Computed values

Compound	Space group	Case	Theory	Remark	Result	experiment
ordered In0.75Ga0.25P	Amm2, No. 38	-	PBEsol	-	calculated band-gap energy 0.54 eV	In0.75Ga0.25P (P63mc): band gap = 1.6 eV (nanostructure, 10 K, photoluminescence assigned to band-to-band emission)
Rb2PtSe2	Immm, No. 71	+3.6% biaxial strain in the (100) plane	B3LYP	-	calculated E_g (direct) 2.839 eV; strain energy per atom 12.10 meV atom⁻¹; mean in-plane stress σ_∥ (positive = tensile) 1.599 GPa	-
famatinite In0.25Ga0.75As	-	at 3 GPa	PBEsol	without LO-TO splitting	highest Γ-point phonon frequency 280 cm^-1	-
CsK2LaI6	R3, No. 146	-	PBEsol	-	atomic volume 50.9 Å³ per atom	-
VPd7	I4/mmm, No. 139	+1% uniaxial strain along [110]	PET-OMAD-S (machine-learned potential)	without LO-TO splitting	highest Γ-point phonon frequency 238 cm^-1	-
ordered YMn2Sn0.5Si1.5	Amm2, No. 38	-	PBEsol	-	net magnetization 0.71 μB/atom	-
NiAs-type ScTe	P63/mmc	+3% uniaxial strain along [11-20], other dimensions held	HSE06	-	lowest ω_opt(Γ) (< 0 if imaginary) 115.8 cm^-1	-
Ni5Ge	P2/m, No. 10	-	PBEsol	-	atomic volume 10.7 Å³ per atom	-
ordered Cd0.25Hg0.25Zn0.5Te	P-42m, No. 111	-	SOGGA	-	average electron effective mass 0.04 mₑ	-
Ba3PtO4	I4/mmm, No. 139	+0.5% biaxial strain in the (001) plane	HSE06	-	calculated band-gap energy 3.02 eV	-
Ni2B	I4/mcm	-	PBEsol	-	average DOS within approximately ±0.2 eV of the Fermi level 0.607 states/eV per atom	-
MgZn2O3	I-4m2, No. 119	-1% biaxial strain in the (001) plane	r2SCAN	-	calculated band-gap energy 1.95 eV	MgZn2O3 (alloy, P63mc): band gap = 3.99 eV (film, optical transmission)
ordered Mg0.375Zn0.625S0.625Se0.375	P3m1, No. 156	-	PBEsol	-	formation energy per atom -0.98 eV per atom	-
ScPt2Ga	P4/mmm, No. 123	-	PBEsol	-	average DOS within approximately ±0.2 eV of the Fermi level 0.356 states/eV per atom; average v_F 6.647 10⁵ m/s; polycrystalline shear modulus in the Voigt-Reuss-Hill approximation 50.89 GPa; VRH-averaged elastic modulus E 138.8 GPa; elastic stiffness c11 210.7 GPa; elastic stiffness c12 167.6 GPa	-
Cs2ScAlTe4	C2, No. 5	-	DD-r2SCANH	-	calculated E_g (direct) 3.709 eV	-
Li2ZnSiS2Se2	C2	-	r2SCAN	-	formation energy per atom -1.07 eV per atom	-